formula; symmetry; case; functional; remark; result; measured
Si(100)-p(2×2) (clean, buckled dimers); -; "O atom (in OH; bonded to H, and to Si of the surface; one of 2 alike) of reacted H2O2 (split into 2 × OH (on Si)), surface concentration Γ = 0.85 nm⁻²"; r2SCAN on r2SCAN+rVV10 geometries; other products may be lower; "Bader charge of O (ground state) -1.44 e; Bader charge of O (with the core hole, counting its charge) -0.85 e; adsorbate's gain of Bader electrons with the core hole (which overstates the charge transfer) 0.22; range of the initial-state O 1s shifts over the like atoms (highest less lowest) 0.10 eV"; -
a-InZnO (In:Zn = 2:1); -; "O atom (bonded to 3 In; 3.99 Å from the defect) at interstitial H (charge -1; as a hydroxyl; nearest metals In at 2.3 Å, Zn at 2.3 Å, In at 2.4 Å, In at 2.5 Å and In at 2.9 Å)"; HSE06 on r2SCAN geometries; "such values missed their lab check; a learned potential made the glass; it may ionize in a larger cell; metals trap two of the electrons, and in HSE06 such forms are almost never as stable as charge +1; includes a lasting rearrangement of the glass"; quadrupole coupling C_Q of ¹⁷O 4.09 MHz; -
gas-phase reaction e + (SiF3)2O → SiF3⁺ + SiF3O + 2e; -; parent molecule: hexafluorodisiloxane; r2SCAN-D4//ωB97X-D3(BJ); not checked against measurements; thermochemical threshold energy at 0 K 15.41 eV; -
third intermediate in the aqueous cleavage of the Si-N bond of Si(OH)3-NHSiH3 (a cluster model of silicon nitride) by F⁻; -; "3 further explicit waters, etchant at 1 mol/L, associative path; at this point: adduct"; B3LYP-D4/C-PCM; -; "Si-N distance (bond to the leaving group) 2.085 Å; Si-F distance (new bond) 1.727 Å; angle between the new bond and the bond to the leaving group 171 degrees"; -
hydroxylated m-HfO2(-111) with terminal and bridging OH coverages of 2.3 and 2.3 nm⁻²; -; "O atom (bonded to S, and to Hf of the surface; one of 2 alike) of intact adsorbed MeSO3H, surface concentration Γ = 0.76 nm⁻²"; r2SCAN on r2SCAN+rVV10 geometries; at best metastable, as a reacted form is lower; "Bader charge of O (ground state) -1.33 e; Bader charge of O (with the core hole, counting its charge) -0.76 e; adsorbate's gain of Bader electrons with the core hole (which overstates the charge transfer) 0.16"; -
reaction TaH3(Cp)* → TaH2(Cp)* + H* on Si-terminated TaSi2(10-12); -; -; rev-vdW-DF2; "this method missed its lab check; the surface itself rearranges"; activation barrier from the adsorbed reactant 0.31 eV; -
He–V pair (neutral atoms, isolated); -; most stable electronic state found, E = 0 for the dissociated atoms; scalar-relativistic r2SCAN; not checked against measurements; "interaction energy (0.25 Å apart) 730.6 eV; interaction energy (0.3 Å apart) 489.9 eV; interaction energy (0.35 Å apart) 337.3 eV; interaction energy (0.4 Å apart) 238.4 eV"; -
amorphous mixed oxide of indium, gallium and zinc in the atomic proportions 1:1:2; -; "In atom (with a share of the trapped electrons; neighbours O at 2.09, 2.12 and 2.15 Å; nearest metal Zn at 2.65 Å; 2.56 Å from the defect) at interstitial H (charge -1; as a hydroxyl; nearest metals In at 2.5 Å, In at 2.6 Å, Zn at 2.6 Å, Zn at 2.8 Å and In at 2.9 Å)"; HSE06 ΔSCF on r2SCAN geometries; "not checked against measurements; a learned potential made the glass; metals trap two of the electrons, and in HSE06 such forms are almost never as stable as charge +1; without the cell's charged background, about 0.2 eV higher per unit of positive charge"; core-level In 3d binding-energy shift (relative to its element's mean in the defect-free film) -0.50 eV; -
dissociation of adsorbed CHNH2 into adsorbed CHNH and H on the Al/Ni-terminated NiAl(110) surface; -; -; rev-vdW-DF2; not checked against measurements; reaction energy (each species adsorbed separately) -0.26 eV; -
wurtzite ZnO; P63mc; zinc vacancies, direction-averaged, q = -2, n_def = 1e20 cm⁻³, carrier-phonon scattering not included; r2SCAN + T-matrix and Boltzmann transport; "this method missed its lab check on dopants that give free carriers; the defect's scattering is probably a little low; a lower structure may have been missed; this charge state may not be the stable one; rough, as an atom is too loosely held to be harmonic"; "reduction of the lattice thermal conductivity at 300 K 53 %; added thermal resistivity at 300 K 24 m K/kW"; -
acid hydrolysis of the W–O bond in the WO3 cluster model WO2(OH)-OWO2OH by aqueous H3O⁺; -; 3 additional explicit water molecules, 1 M etchant, hydrolysis; ωB97M-V/C-PCM//B3LYP-D4; "this method missed its lab check; probably too high, as the hydronium must stay beside the bond; the metal has fewer neighbors than in many solids, so may react far more easily than its film; the metal may hold too few waters; ωB97M-V's barriers on metals are below measured ones; forms with a further bridge, which can be much lower, were left out"; "Gibbs energy barrier at 25 °C (largest rise from the reactants or any minimum reached first) 68.8 kJ/mol; log10 of the Eyring rate per bond in s⁻¹ (25 °C, 1 mol/L of etchant) 0.7"; -
Si2N2O in the amorphous state; -; reaction Si-O + HBr → Si-Br + H-O of one molecule with one Si-O bond, min. found across such bonds; rev-vdW-DF2 on r2SCAN+rVV10 geometries; "the same calculation in r2SCAN+rVV10 missed its lab check on reaction energies; a learned potential made the glass; the attacked bond doesn't fully break"; reaction energy (from the free gas and the empty glass, negative if favourable) -0.09 eV; -
the gas-phase reaction Mo(CO)5(N2) → Mo(CO)5 + N2; -; -; a collision-limit estimate on ωB97M(2)//PBE0-D3(BJ); not checked against measurements; "log10 of an upper bound on the high-pressure rate constant in s⁻¹ (200 °C) 8.0; log10 of an upper bound on the high-pressure rate constant in s⁻¹ (300 °C) 9.6; log10 of an upper bound on the high-pressure rate constant in s⁻¹ (400 °C) 10.8"; -
melt-quenched amorphous InGaZnO4 (quench rate 270 K/ps); -; "O atom (neighbours Ga at 1.83 Å (which has 4 O), In at 2.15 Å (6 O), In at 2.16 Å (5 O); 2.68 Å from the defect) at interstitial H (charge -1; as H on metal; nearest metals Zn at 1.7 Å, In at 1.9 Å, Zn at 2.6 Å, Ga at 2.8 Å and Ga at 3.0 Å)"; LAK on r2SCAN geometries; "such values missed their lab check; a learned potential made the glass; usually not the lowest form at this charge"; "quadrupole coupling C_Q of ¹⁷O 4.94 MHz; field-gradient asymmetry η 0.58"; -
LaAlO3 perovskite; -; (110) film, 0% epitaxial strain, R-3c structure, pseudocubic cell with a ≤ b; PBEsol on r2SCAN+rVV10 geometries; "this method missed its lab check; its symmetry isn't settled"; "optical permittivity along a 4.81; optical permittivity along b 4.81; optical permittivity along c 4.81"; -
Sr4Hf3O10 in the Ruddlesden-Popper structure; -; stress-free, space group P21/c, the ideal Ruddlesden-Popper cell's axes a ≤ b, single domain at 0 K and fixed strain; LDA; "not checked against measurements; the Ruddlesden-Popper cell can't hold tilts that may lower it"; "permittivity between fields of ±1 MV/cm (along b) 27.1; polarization induced by 1 MV/cm (along b) 2.31 μC/cm²; energy density stored at 1 MV/cm (along b) 1.16 J/cm³"; -
SiO2 in the amorphous state; -; one CO molecule, at the minimum-energy site of one simulation cell, centre 3.34 Å from the closest atom of the guest-free glass, closest contact C···O = 3.23 Å; PBE0-D3(BJ) on r2SCAN+rVV10 geometries; "not checked against measurements; a learned potential made the glass"; solution energy (from the free gas, negative if bound) -0.35 eV; -
hexagonal Co; P63/mmc; brittle cleavage along a (0001) sheet of V solutes occupying Co lattice sites, V coverage 4.78 atoms nm⁻² or 1 per 4 primitive 1×1 cells, no net cell charge, cleavage through a 1.98 Å interlayer gap, V on the relaxed free surface after separation; GGA-PBEsol; -; work function (of the face with V) 5.07 eV; -
bare Mo(110); -; one impact of a neutral 15 eV Ar atom, incident along the normal, on a line that passes 0.87 Å from Mo at the top and 0.84 Å from Mo 2.1 Å below the top, slab at 0 K, at the moment of the greatest force on the projectile; r2SCAN molecular dynamics; one trajectory, not a mean; "force on the projectile 31.4 eV/Å; distance from the projectile to the nearest Mo atom 1.72 Å; depth of the projectile (below the host's highest atom, negative above it) -1.35 Å; kinetic energy of the projectile 3.50 eV"; -
reaction Rh(EtCp)(chd)* → Rh(cyclo[C(CHCH3)CHCHCHCH])(chd)* + H* on Rh(111); -; chd: 1,3-cyclohexadiene; harmonic transition-state theory on RPBE//rev-vdW-DF2; the reactant is unbound in this method, so this means little; "log10 of the forward rate constant in s⁻¹ (200 °C) 8.3; log10 of the forward rate constant in s⁻¹ (300 °C) 9.1; log10 of the forward rate constant in s⁻¹ (400 °C) 9.7"; -
SiH3OC(CH3)(CHC(CH3)(O)) adsorbed on Sc/Si-terminated ScSi(010) (axes c < a < b); -; -; detailed balance with unit sticking on optB88-vdW//rev-vdW-DF2; "the same calculation in rev-vdW-DF2 missed its lab check on binding energies; the program warned about an electronic state; a lower, chelated state may have been missed"; "log10 of the desorption rate constant in s⁻¹ (200 °C) -18.9; log10 of the desorption rate constant in s⁻¹ (300 °C) -12.1; log10 of the desorption rate constant in s⁻¹ (400 °C) -7.3"; -
amorphous Si3N4 film surface with NH2 and NH site densities of 4.3 and 4.3 nm⁻², respectively; -; "MoO2Cl2 adsorbed on a full inhibitor layer of 1,2,4-triazole (bound by triazole + NH2* → C2H2N3* + NH3; 3.4 per nm²), 1.16 nm² periodic slab model"; ωB97M-V//r2SCAN+rVV10; "not checked against measurements; one patch of a glass that a learned potential made; the slab has a lower form"; molecular adsorption energy (negative if bound) -1.31 eV; -
orthorhombic rhodium germanide (Rh2Ge); Pnma; after r2SCAN structural relaxation, unit cell with b < a < c; HSE; -; "ballistic conductance per area (across the (001) plane) 0.447 ×10¹⁵ S/m²; ballistic conductance per area (across the (100) plane) 0.406 ×10¹⁵ S/m²; ballistic conductance per area (across the (010) plane) 0.422 ×10¹⁵ S/m²; ballistic conductance per area (across the (110) plane) 0.430 ×10¹⁵ S/m²; ballistic conductance per area (across the (101) plane) 0.432 ×10¹⁵ S/m²; ballistic conductance per area (across the (011) plane) 0.448 ×10¹⁵ S/m²"; -
electron-attachment-induced NH2 loss from gas-phase NiCl(NH2) giving NiCl⁻; -; -; CCSD(T)//ωB97X-D3(BJ); "not checked against measurements; a ground state's spin is unsure"; thermochemical threshold energy at 0 K 1.89 eV; -
TiSi2; Fddd; (113) surface, outer planes as cut: Ti/Si/Si/Si at depths of 0.0/0.2/0.8/1.0 Å, axes: 4.8 × 8.3 × 8.5 Å; r2SCAN+rVV10//rev-vdW-DF2; not checked against measurements; work function 3.75 eV; TiSi2 (Fddd): work function = 4.53 eV (photoemission in ultrahigh vacuum)
Si3N4 on Si(001); -; "Si atom (bonded to 3 N at 1.69 to 1.78 Å and 1 Si at 2.31 Å; 2.5 Å from the defect's centre; 1.2 Å into the amorphous Si3N4 from the interface) at an N vacancy (charge -1; 3.3 Å into the amorphous Si3N4 from the interface) in a stack"; PBEsol ΔSCF on HSE06 geometries; "atoms' shifts narrowly missed their lab check; one small model of the interface; the frozen core made Si's shifts 12% too large in test molecules; includes this model's interface dipole"; "core-level Si 2p binding-energy shift (relative to the mean line inside the Si without the defect) 0.82 eV; initial-state part of the Si 2p shift (relative to the mean line inside the Si without the defect) 0.06 eV; final-state (screening) part of the Si 2p shift (relative to the mean line inside the Si without the defect) 0.76 eV"; -
α-Al2O3; R-3c; Fe_{Al} center, charge +2, spin 3/2, about C3 symmetry, nucleus: Al with 6 O at 1.82 to 2.03 Å, 2.68 Å from the atom with the most spin; PBEsol on HSE06 geometries; the isotropic part lacks core polarization; "isotropic ²⁷Al hyperfine coupling a 1.80 MHz; axial ²⁷Al hyperfine coupling b (A∥ = a + 2b) 0.97 MHz"; -
C–C bond scission (C2* → 2 C*) on the Hf–N-terminated (100) surface of HfN; -; -; optB88-vdW//rev-vdW-DF2; "not checked against measurements; the program warned about an electronic state"; reaction energy (each species adsorbed separately) 1.54 eV; -
a-InGaO (In:Ga = 2:1); -; "O atom (neighbours Ga at 1.95 Å (which has 5 O), Ga at 2.11 Å (4 O), In at 2.15 Å (5 O), In at 2.22 Å (5 O); 2.49 Å from the defect) at an O vacancy holding two H (charge 0; as two H on metals; the missing O was bonded to 3 In and 1 Ga; nearest metals Ga at 1.9 Å, In at 2.2 Å, In at 2.3 Å, In at 2.5 Å and In at 3.4 Å)"; r2SCAN ΔSCF; "not checked against measurements; a learned potential made the glass"; core-level O 1s binding-energy shift (relative to its element's mean in the defect-free film) 0.13 eV; -
amorphous mixed oxide of indium, gallium and zinc in the atomic proportions 2:2:1; -; In atom (bonded to 6 O at 2.10 to 2.36 Å), quenched structure 5, no defects; HSE06 on r2SCAN geometries; "such values missed their lab check, which had only other elements; a learned potential made the glass"; quadrupole coupling C_Q of ¹¹⁵In 113 MHz; -
Sb_Al in RhAl(110) (Al/Rh-terminated, site depth 2.2 Å); -; -; RPBE on rescaled rev-vdW-DF2 geometries; the same calculation in rev-vdW-DF2 missed its lab check on pure metals; "substitution energy (Sb taken from gaseous SbH3 minus 3/2 H2, Al returned to solid Al) 1.26 eV; segregation energy (from the like site 4.3 Å deep, negative if this site is favored) -0.49 eV"; -
a-InZnO (In:Zn = 1:2); -; "O atom (bonded to 2 In and 2 Zn; 2.57 Å from the defect) at an O vacancy holding one H (charge +1; as H on metal; the missing O was bonded to 1 In and 2 Zn; nearest metals Zn at 1.9 Å, In at 2.0 Å, Zn at 2.0 Å, In at 3.2 Å and Zn at 3.3 Å)"; r²SCAN; "such values missed their lab check; a learned potential made the glass"; "quadrupole coupling C_Q of ¹⁷O 2.17 MHz; field-gradient asymmetry η 0.20"; -